At the DFT-LDA level, AuBi<sub>3</sub> (space group Fm-3m) (remark: doubtful) shows a DOS near E<sub>F</sub> (about ±0.2 eV) of 0.663 states/eV per atom and a Fermi velocity averaged over the Fermi surface of 7.446 10⁵ m/s.
According to GGA-PBE, Pt2Ge (space group P63/mmc) has a DOS near E<sub>F</sub> (about ±0.2 eV) of 0.524 states/eV per atom.
According to GGA-PBEsol, FeCo<sub>2</sub>Ni (space group C2/m) has a DOS near E<sub>F</sub> (about ±0.2 eV) of 1.087 states/eV per atom, a Fermi velocity averaged over the Fermi surface of 2.635 10⁵ m/s, a spin polarization near the Fermi level of -70.99 % and a maximum site-projected spin moment of 2.597 μ_B.
At the GGA-PBE level, AuCu<sub>2</sub> (space group P-3m1) shows a DOS near E<sub>F</sub> (about ±0.2 eV) of 0.298 states/eV per atom and a Fermi velocity averaged over the Fermi surface of 10.65 10⁵ m/s.
According to GGA-PBEsol, NiSn (space group Pnma) (-2.25% uniaxial strain along [001]) has a DOS near E<sub>F</sub> (about ±0.2 eV) of 0.293 states/eV per atom, a ΔE vs. the undeformed cell of 1.135 meV/atom and a uniaxial stress (tension positive) of -0.880 GPa.
According to rev-vdW-DF2, Si5C4Ge (space group Imm2) (-3% uniaxial strain along [010]) has a DOS near E<sub>F</sub> (about ±0.2 eV) of 0.071 states/eV per atom.
According to DFT-LDA, TaMoS<sub>4</sub> (space group P-6m2) (+3% biaxial strain in (0001), no Poisson relaxation) has a DOS near E<sub>F</sub> (about ±0.2 eV) of 0.394 states/eV per atom.
At the optB86b-vdW level, Li<sub>6</sub>CO (space group P-6m2) shows a DOS near E<sub>F</sub> (about ±0.2 eV) of 0.110 states/eV per atom.
According to GGA-PBEsol, CoMn (space group R-3m) (remark: doubtful) has a DOS near E<sub>F</sub> (about ±0.2 eV) of 1.697 states/eV per atom and a Fermi velocity averaged over the Fermi surface of 3.153 10⁵ m/s.
At the GGA-PBEsol level, TaRuCN (space group P3m1) shows a DOS near E<sub>F</sub> (about ±0.2 eV) of 0.615 states/eV per atom and a Fermi velocity averaged over the Fermi surface of 3.097 10⁵ m/s.
According to GGA-PBE, Ru<sub>2</sub>CuNi (space group Pmmm) ((001) in-plane biaxial strain of +1.5%) has a DOS near E<sub>F</sub> (about ±0.2 eV) of 1.224 states/eV per atom and a Fermi velocity averaged over the Fermi surface of 3.208 10⁵ m/s.
According to GGA-PBE, ZnGePAs (space group R3m) (+1% biaxial strain in the (0001) plane) has a DOS near E<sub>F</sub> (about ±0.2 eV) of 0.224 states/eV per atom, a Fermi velocity averaged over the Fermi surface of 4.200 10⁵ m/s, a ΔE vs. the undeformed cell of 1.789 meV/atom and a direction-averaged in-plane stress σ<sub>ip</sub> (positive for tension) of 1.364 GPa.
At the WC level, Co<sub>2</sub>IrPd<sub>2</sub>Si<sub>5</sub> (space group P4mm) shows a DOS near E<sub>F</sub> (about ±0.2 eV) of 0.559 states/eV per atom.
According to GGA-PBE, ZrPt<sub>2</sub>SeTe<sub>5</sub> (space group P3m1) has a DOS near E<sub>F</sub> (about ±0.2 eV) of 0.286 states/eV per atom.
According to GGA-PBEsol, Ba<sub>2</sub>ZrMoO<sub>6</sub> (space group Fm-3m) has a DOS near E<sub>F</sub> (about ±0.2 eV) of 0.380 states/eV per atom and a spin polarization near the Fermi level of 22.25 %.
Experiment gives Fe0.5Cu0.5 (alloy, Fm-3m) an ordered moment of 2.35 μB (for Fe, low-temperature saturation magnetization). At the r²SCAN level, CuFe (space group P-6m2) shows a DOS near E<sub>F</sub> (about ±0.2 eV) of 0.559 states/eV per atom, a Fermi velocity averaged over the Fermi surface of 4.700 10⁵ m/s, a spin polarization near the Fermi level of -48.97 % and a maximum site-projected spin moment of 2.843 μ_B.
As measured, Ru (P63/mmc) has a shear modulus of 172.6 GPa. As measured, Ru (hcp, P63/mmc) has a Young's modulus of 414 GPa (293 K, static). At the GGA-PBE level, ruthenium (space group Fm-3m) shows a DOS near E<sub>F</sub> (about ±0.2 eV) of 1.114 states/eV per atom, a Fermi velocity averaged over the Fermi surface of 6.676 10⁵ m/s, an arithmetic mean of the Voigt and Reuss shear moduli of 191.9 GPa, a Young's modulus (Voigt–Reuss–Hill average) of 476.9 GPa, a second-order elastic constant C<sub>11</sub> of 479.1 GPa and a second-order elastic constant C<sub>12</sub> of 223.2 GPa.
According to GGA-PBEsol, Mn<sub>2</sub>IrCo (space group C2/m) ((001) in-plane biaxial strain of +1%) (remark: not the ground state) has a DOS near E<sub>F</sub> (about ±0.2 eV) of 1.494 states/eV per atom, a Fermi velocity averaged over the Fermi surface of 2.760 10⁵ m/s, a spin polarization near the Fermi level of -5.71 %, a maximum site-projected spin moment of 0.482 μ_B, a ΔE vs. the undeformed cell of 3.856 meV/atom and a direction-averaged in-plane stress σ<sub>ip</sub> (positive for tension) of 5.348 GPa.
At the SCAN level, NbAg (space group Cmmm) shows a DOS near E<sub>F</sub> (about ±0.2 eV) of 0.708 states/eV per atom and a Fermi velocity averaged over the Fermi surface of 5.766 10⁵ m/s.
At the GGA-PBEsol level, TiTaSi4 (space group Amm2) shows a DOS near E<sub>F</sub> (about ±0.2 eV) of 0.428 states/eV per atom.
According to r²SCAN+SOC, Hg<sub>5</sub>Sn (space group R32) (uniaxially strained by +3% along [0001]) has a DOS near E<sub>F</sub> (about ±0.2 eV) of 0.343 states/eV per atom.
At the GGA-PBE level, ordered Hf<sub>0.6</sub>Zr<sub>0.4</sub>N (space group C2/m) ((001) in-plane biaxial strain of +4.5%) shows a DOS near E<sub>F</sub> (about ±0.2 eV) of 0.334 states/eV per atom, a ΔE vs. the undeformed cell of 69.60 meV/atom and a direction-averaged in-plane stress σ<sub>ip</sub> (positive for tension) of 19.66 GPa.
At the LAK level, AlBP2 (space group C2/m) (at 4 GPa) shows a DOS near E<sub>F</sub> (about ±0.2 eV) of 0.215 states/eV per atom.
At the GGA-PBE level, ordered In<sub>0.5</sub>Al<sub>0.5</sub>Sb (space group Pmm2) shows a DOS near E<sub>F</sub> (about ±0.2 eV) of 0.423 states/eV per atom and a Fermi velocity averaged over the Fermi surface of 9.561 10⁵ m/s.
According to revPBE, TaTiN<sub>2</sub> (space group P4/mmm) ((001) in-plane biaxial strain of +0.8%) has a DOS near E<sub>F</sub> (about ±0.2 eV) of 0.453 states/eV per atom, a Fermi velocity averaged over the Fermi surface of 8.249 10⁵ m/s, a ΔE vs. the undeformed cell of 2.669 meV/atom and a direction-averaged in-plane stress σ<sub>ip</sub> (positive for tension) of 5.548 GPa.
As measured, unstrained Fe3Ga (Fm-3m) has an ordered moment of 1.7 μB (for Fe). At the DFT-LDA level, Fe<sub>3</sub>Ga (space group Fm-3m) (with the lattice vectors of Fe<sub>3</sub>Si) shows a DOS near E<sub>F</sub> (about ±0.2 eV) of 0.867 states/eV per atom, a Fermi velocity averaged over the Fermi surface of 2.329 10⁵ m/s, a spin polarization near the Fermi level of -15.02 % and a maximum site-projected spin moment of 2.303 μ_B.
As measured, unstrained FeBr2 (P-3m1) has an ordered moment of 3.9 μB (for Fe). At the DFT-LDA level, CdI2-type iron(II) bromide (space group P-3m1) (uniaxially strained by +2% along [11-20]) shows a DOS near E<sub>F</sub> (about ±0.2 eV) of 1.061 states/eV per atom, a Fermi velocity averaged over the Fermi surface of 1.039 10⁵ m/s, a spin polarization near the Fermi level of -100 %, a maximum site-projected spin moment of 3.341 μ_B, a ΔE vs. the undeformed cell of 1.985 meV/atom and a uniaxial stress (tension positive) of 1.319 GPa.
According to GGA-PBEsol, ReNiAs (space group F-43m) has a DOS near E<sub>F</sub> (about ±0.2 eV) of 1.297 states/eV per atom and a Fermi velocity averaged over the Fermi surface of 1.868 10⁵ m/s.
According to rev-vdW-DF2, HfPtSi<sub>2</sub> (space group Pmn2<sub>1</sub>) ((001) in-plane biaxial strain of -1.2%) has a DOS near E<sub>F</sub> (about ±0.2 eV) of 0.296 states/eV per atom.
At the GGA-PBEsol level, CoRhAs (space group P-62m) shows a DOS near E<sub>F</sub> (about ±0.2 eV) of 1.210 states/eV per atom, a spin polarization near the Fermi level of -86.49 % and a maximum site-projected spin moment of 1.097 μ_B.
At the r²SCAN level, TiOHCl (space group Pmm2) shows a DOS near E<sub>F</sub> (about ±0.2 eV) of 0.134 states/eV per atom, a spin polarization near the Fermi level of 41.56 % and a maximum site-projected spin moment of 1.577 μ_B.
At the GGA-PBEsol level, NaCl-type technetium mononitride shows a DOS near E<sub>F</sub> (about ±0.2 eV) of 1.045 states/eV per atom and a Fermi velocity averaged over the Fermi surface of 4.131 10⁵ m/s.